Crystal, Symmetry, experimental value, Theory, Result
Cu12ZnGe3, P4/mmm, -, r2SCAN meta-GGA, Cu 3d partial density of states at the Fermi level per eV per Cu atom 0.11; Zn 3d partial density of states at the Fermi level per eV per Zn atom 0.008; Ge 4s partial density of states at the Fermi level per eV per Ge atom 0.085; Ge 4p partial density of states at the Fermi level per eV per Ge atom 0.51
VFe5Al4, P4/mmm, -, r2SCAN meta-GGA, compression modulus 160 GPa
C10H8N2, P21/c, -, r²SCAN+rVV10, V_zz at the N nucleus -0.93 ×10²¹ V/m²; η_Q(N) 0.57; absolute value of the nuclear quadrupole coupling constant of nitrogen 0.458 MHz; highest nuclear quadrupole resonance frequency of nitrogen 0.409 MHz
Ga2SbS4, I4/m, -, r²SCAN+rVV10, VB1–VB2 splitting in the spin channel of the VBM 0.03 eV
Ca3PdSn5, P-62m, -, r2SCAN meta-GGA, absorption cross section per unit volume of a small sphere in water from 400 to 700 nm 15 μm²/μm³; absorption cross section per unit volume of a small sphere in water from 700 to 1350 nm 5.9 μm²/μm³
LaFe4P12, Im-3, "bulk modulus 150 GPa (powder, high-pressure synchrotron XRD)", r2SCAN meta-GGA, compression modulus 164 GPa
Mg31ZnO32, Pm-3m, -, r2SCAN meta-GGA, conduction-band effective mass 0.38 m0
Cs3RuCl7, P4/mbm, -, r²SCAN+rVV10, E_hull 35 meV per atom; crystal binding energy relative to isolated atoms 3.37 eV atom⁻¹; calculated density 3.59 g/cm3
Nb2NiTe5, Cmcm, -, r²SCAN+rVV10, solar absorptance of an opaque sample 56 %; daylight transmission at 10 nm thickness 34 %; hyperbolic bandwidth 0.00 eV; average interband dielectric loss factor ε″ over the 800–2500 nm band 16
LiCuGa2Te4, I-4, -, r²SCAN+rVV10, C16 0.8 GPa
CaNiZn11, C2/m, -, r2SCAN meta-GGA, minimum Ni–Zn interatomic distance 2.50 Å; closest Zn–Zn contact distance 2.51 Å; minimum Ca–Zn interatomic distance 3.10 Å
C28H29ClCuN3O4, P1, -, r²SCAN+rVV10, absolute value of the nuclear quadrupole coupling constant of chlorine 0.476 MHz; highest nuclear quadrupole resonance frequency of chlorine 0.267 MHz
Y3Rh4Ge4, Immm, -, r2SCAN meta-GGA, real relative permittivity (n² − k²) at 633 nm -0.77; ε″(633 nm) 18
Mn3Cr3Se8, R-3m, -, r2SCAN meta-GGA, worst-axis ρ_0λ 173 ×10⁻¹⁶ Ω m²; spin polarization of the current 100 %
Ga3Al8, C2/m, -, r2SCAN meta-GGA, perceptual lightness L* 96; a* value 0.00; b* -1; CIELAB chroma C* 1
Mg4Ag2Zn, R-3m, -, r2SCAN meta-GGA, V_zz at the Ag nucleus -0.41 ×10²¹ V/m²; η_Q(Ag) 0.00; V_zz at the Zn nucleus 0.26 ×10²¹ V/m²; η_Q(Zn) 0.00; absolute value of the nuclear quadrupole coupling constant of zinc 0.781 MHz; highest nuclear quadrupole resonance frequency of zinc 0.234 MHz